Computed values

Formula & Space group & Case & Functional & Theoretical smallest direct gap [eV] & lab value \\
\hline
Ag1 Al1 S2 & P3m1, no. 156 & under biaxial strain of -0.5% in the (10$\bar{1}$0) plane & B1WC & 2.950 & unstrained Ag1 Al1 S2 (I-42d): band gap 3.13 eV (single crystal, room-temperature gap) \\
In1 K1 O2 & P6$_{3}$/mmc, no. 194 & - & MN15 & 5.352 & - \\
I1 Mg1 O6 Tl1 & P312, no. 149 & at 4 gigapascals & HSE06 & 2.631 & - \\
10H-SiC & P3m1, no. 156 & +1% uniaxial deformation along [0001] & HSE06 & 4.143 & unstrained SiC (3C, F-43m): smallest direct gap 6.0 eV (298 K) \\
Mg1 S3 Sn1 & Pnma, no. 62 & - & r2SCAN & 0.937 & - \\
ilmenite-type ZnGeO3 & R-3 & - & HSE06 & 4.611 & - \\
Te2Se & P63mc & +1% uniaxial strain along [1-100] & GW (G0W0@r2SCAN) & 0.783 & - \\
O4 Pb3 & Pbam, no. 55 & +1.5% biaxial strain in (100), no Poisson relaxation & PBEsol & 1.498 & - \\
HfZrN2O & I4mm & at 12 GPa & PBEsol & 2.082 & - \\
TlPS2Se2 & C2 & - & HSE06 & 1.748 & - \\
Cd2 Mg1 S3 & Immm, no. 71 & - & HSE06 & 1.709 & - \\
Mg2Cd2STe3 & Cm & -3.6% biaxial strain in the (001) plane, other dimensions held & DD-r2SCANH & 2.687 & - \\
Cs1 Li1 O1 & P4/nmm, no. 129 & - & AK13 & 3.688 & - \\
Al1 Cs1 F6 Zn1 & P312, no. 149 & - & HSE06 & 7.879 & - \\
As4 Ca1 Mg5 & P$\bar{3}$m1, no. 164 & - & r2SCAN-L & 1.825 & - \\
ordered Cs$_{1.5}$Rb$_{0.5}$Te & P$\bar{4}$m2, no. 115 & - & RS-DDH+SOC & 3.339 & - \\
Ba1 Ca1 Se4 Sr2 & P2/m, no. 10 & - & HSE06 & 2.973 & - \\
Sc2AlF9 & P-3m1 & - & HSE06 & 8.981 & - \\
ordered AlAs$_{0.2}$Sb$_{0.8}$ & R3m, no. 160 & - & HSE06 & 1.061 & - \\
SnTl2Se2O8 & R-3m & - & DD-RSH-CAM+SOC & 5.314 & - \\
As1 Cd1 Ga1 Se1 & R3m, no. 160 & - & evGW0@r2SCAN & 1.232 & - \\
C1 Ca2 O4 & Pnma, no. 62 & constrained to the Ca$_{2}$SiO$_{4}$ lattice & GW (G0W0@r2SCAN) & 5.661 & - \\
Ca2SnTe3 & Immm & - & HSE06 & 1.625 & - \\
Hg2SnGeP4 & I-4 & - & r2SCAN & 0.176 & - \\
Fr2Cs6Te3Se & Fmm2 & - & HSE06 & 2.436 & - \\
Au1 Na1 O2 & C2/m, no. 12 & - & WC & 1.607 & - \\
MgGa2SiN4 & Pmm2 & on the lattice of MgGa2GeN4 & HSE06 & 2.714 & - \\
beta-ZnMoO$_{4}$ & - & under biaxial strain of -3% in the (100) plane & vdW-DF-cx & 2.444 & unstrained ZnMoO4 (wolframite, P2/c): band gap 3.22 eV \\
Ca6 Se8 Zr1 & Fm$\bar{3}$m, no. 225 & at 4 gigapascals & PBEsol & 1.329 & - \\
ordered Hg$_{0.2}$Zn$_{0.8}$S & I$\bar{4}$, no. 82 & - & r2SCAN0 & 3.517 & - \\
F6 In1 Na1 Rb2 & I4/m, no. 87 & under biaxial strain of +1.2% in the (110) plane & HSE06 & 7.691 & - \\
B1 Ga1 P2 & P3m1, no. 156 & - & HSE06 & 1.840 & - \\